Compound & Symmetry & System & Functional & Result & measured \\
\hline
orthorhombic HfO₂ & Pca2₁ & - & HSE06 hybrid DFT & unit-cell parameter a 5.245 Å; length of lattice vector b 5.034 Å; cell length c 5.061 Å & - \\
Zr3Fe2Cu & P4/mmm & - & r2SCAN meta-GGA & unit-cell parameter a 3.152 Å; cell length c 9.806 Å; ρ 7.650 g/cm^3; avg. NN distance rNN 2.750 Å; mean Zr–neighbor distance (8 nearest neighbors) 2.764 Å & - \\
monoclinic GaIn₂As₃ & Pm & tin replacing arsenic (site 3 of 6), 1-in-12 replacement & r2SCAN meta-GGA & unit-cell parameter a 7.400 Å; length of lattice vector b 4.187 Å; cell length c 10.45 Å; mean dopant-site bond length (CN = 4) 2.708 Å; relative change in mean atomic volume 1.887 % & - \\
Nb5Bi & C2/m & Sn substituting for Bi, 1 in 4 & r2SCAN meta-GGA & unit-cell parameter a 4.632 Å; length of lattice vector b 13.86 Å; cell length c 3.533 Å; mean dopant-site bond length (CN = 14) 3.105 Å; relative change in mean atomic volume -0.632 % & - \\
CsCrTe2 & R-3m & - & r2SCAN meta-GGA & unit-cell parameter a 4.207 Å; cell length c 25.80 Å; ρ 5.544 g/cm^3; avg. NN distance rNN 3.052 Å; minimum nearest-neighbour distance 2.814 Å & - \\
Cs2GeBr6 & Fm-3m & - & r2SCAN meta-GGA & unit-cell parameter a 10.83 Å & - \\
fluorite UO₂ & - & - & DFT (PBEsol) & unit-cell parameter a 5.356 Å & a = 5.47 Å (cubic) \\
2H beta-GaSe & - & vanadium replacing gallium, 1-in-16 replacement & r2SCAN+D3(BJ) & unit-cell parameter a 3.764 Å; cell length c 16.09 Å; mean dopant-site bond length (CN = 4) 2.459 Å; relative change in mean atomic volume 0.269 % & - \\
tetragonal Sr₅Se₄Te & I4/m & arsenic replacing selenium, 1-in-16 replacement & HSE06 hybrid DFT & unit-cell parameter a 10.06 Å; cell length c 6.383 Å; mean dopant-site bond length (CN = 6) 3.205 Å; relative change in mean atomic volume 0.318 % & - \\
NaCl-type TmAs & - & - & DFT (PBEsol) & unit-cell parameter a 5.707 Å; ρ 8.716 g/cm^3; avg. NN distance rNN 2.853 Å; minimum nearest-neighbour distance 2.853 Å & a = 5.719 Å (NaCl structure) \\
corundum-type In₂S₃ & - & cobalt replacing indium, 1-in-12 replacement & r2SCAN meta-GGA & unit-cell parameter a 6.530 Å; cell length c 17.51 Å; mean dopant-site bond length (CN = 6) 2.355 Å; relative change in mean atomic volume -3.338 % & - \\
α-AuTi & - & silver replacing titanium, 1-in-16 replacement & r2SCAN meta-GGA & unit-cell parameter a 3.344 Å; cell length c 6.050 Å; mean dopant-site bond length (CN = 14) 3.018 Å; relative change in mean atomic volume 0.513 % & - \\
monoclinic Ba₂P₇Br & P2₁/m & tellurium replacing bromine, 1-in-4 replacement & r2SCAN meta-GGA & unit-cell parameter a 6.426 Å; length of lattice vector b 6.757 Å; cell length c 12.17 Å; mean dopant-site bond length (CN = 14) 3.746 Å; relative change in mean atomic volume -0.033 % & - \\
hexagonal Rh₅Ru₇ & P6̄m2 & gold replacing rhodium (next to 9 Rh and 3 Ru), 20% Au-doped & DFT (PBEsol) & unit-cell parameter a 2.701 Å; cell length c 26.00 Å; mean dopant-site bond length (CN = 12) 2.780 Å; relative change in mean atomic volume 2.230 % & - \\
Tl2WCl4Br2 & C2/m & - & r2SCAN meta-GGA & unit-cell parameter a 12.46 Å; length of lattice vector b 6.996 Å; cell length c 7.000 Å & - \\
triclinic KGeTaS₅ & P1̄ & hafnium replacing tantalum, 1-in-6 replacement & r2SCAN meta-GGA & unit-cell parameter a 7.023 Å; length of lattice vector b 6.977 Å; cell length c 9.044 Å; mean dopant-site bond length (CN = 6) 2.548 Å; relative change in mean atomic volume -0.625 % & - \\
c-BN & - & copper replacing boron, 1-in-27 replacement & r2SCAN meta-GGA & unit-cell parameter a 3.643 Å; mean dopant-site bond length (CN = 4) 1.801 Å; relative change in mean atomic volume 2.805 % & - \\
Pb2CdS3 & Cmcm & - & HSE06 hybrid DFT & unit-cell parameter a 5.887 Å; length of lattice vector b 17.08 Å; cell length c 5.902 Å; ρ 6.971 g/cm^3; avg. NN distance rNN 2.701 Å; minimum nearest-neighbour distance 2.581 Å & - \\
Ge11Si & R3 & - & r2SCAN meta-GGA & unit-cell parameter a 6.892 Å; cell length c 19.73 Å & - \\
orthorhombic W₆V₅Ta & Immm & - & r2SCAN meta-GGA & unit-cell parameter a 4.388 Å; length of lattice vector b 6.196 Å; cell length c 13.10 Å; ρ 14.35 g/cm^3; avg. NN distance rNN 2.644 Å; minimum nearest-neighbour distance 2.622 Å & - \\
hexagonal Al₃IrY₂ & P6₃/mmc & lanthanum replacing yttrium, 1-in-12 replacement & r2SCAN meta-GGA & unit-cell parameter a 5.532 Å; cell length c 8.705 Å; mean dopant-site bond length (CN = 16) 3.276 Å; relative change in mean atomic volume 0.822 % & - \\
rhombohedral GaTa₂C & R3m & zinc replacing gallium, 14.3% Zn-doped & r2SCAN meta-GGA & unit-cell parameter a 3.087 Å; cell length c 20.64 Å; mean dopant-site bond length (CN = 13) 2.977 Å; relative change in mean atomic volume 0.130 % & - \\
tetragonal Ni₂Pt₉Co & P4/mmm & - & DFT (PBEsol) & unit-cell parameter a 3.824 Å; cell length c 11.49 Å & - \\
orthorhombic ZnCu₂GeS₂Se₂ & Fmm2 & gallium replacing germanium, 12.5% Ga-doped & r2SCAN meta-GGA & unit-cell parameter a 7.598 Å; length of lattice vector b 7.719 Å; cell length c 10.95 Å; mean dopant-site bond length (CN = 4) 2.351 Å; relative change in mean atomic volume -0.050 % & - \\
tetragonal ZnAu₃Y₄ & P4/mmm & - & r2SCAN meta-GGA & unit-cell parameter a 3.591 Å; cell length c 14.22 Å; ρ 9.164 g/cm^3; avg. NN distance rNN 3.089 Å; minimum nearest-neighbour distance 3.077 Å & - \\
monoclinic Sn₃Pb₅SSe₇ & Pm & - & r2SCAN meta-GGA & unit-cell parameter a 7.591 Å; length of lattice vector b 4.297 Å; cell length c 14.32 Å & - \\
Cu3Au-type Ni₃Mn & - & tin replacing manganese, 25% Sn-doped & r2SCAN meta-GGA & unit-cell parameter a 3.587 Å; mean dopant-site bond length (CN = 12) 2.579 Å; relative change in mean atomic volume 3.287 % & - \\
trigonal Ni₂Pt₇ & P3̄1m & - & r2SCAN meta-GGA & unit-cell parameter a 4.761 Å; cell length c 6.675 Å & - \\
orthorhombic Y₄C₅ & Pbam & phosphorus replacing carbon (site 1 of 3), 1-in-20 replacement & r2SCAN meta-GGA & unit-cell parameter a 6.640 Å; length of lattice vector b 11.94 Å; cell length c 3.721 Å; mean dopant-site bond length (CN = 6) 2.660 Å; relative change in mean atomic volume 1.786 % & - \\
cubic ZnNi₃N & Pm3̄m & - & r2SCAN meta-GGA & unit-cell parameter a 3.730 Å & a = 3.765 Å (298 K, powder X-ray diffraction) \\
NbWSe4 & Cm & - & r2SCAN+D3(BJ) & unit-cell parameter a 5.855 Å; length of lattice vector b 3.381 Å; cell length c 12.96 Å; ρ 7.760 g/cm^3; avg. NN distance rNN 2.561 Å; mean W–neighbor distance (6 nearest neighbors) 2.546 Å & - \\
Ba2Cu3BiO6 & P4/mmm & - & r2SCAN meta-GGA & unit-cell parameter a 3.880 Å; cell length c 12.06 Å; ρ 7.045 g/cm^3; avg. NN distance rNN 2.094 Å; minimum nearest-neighbour distance 1.790 Å & - \\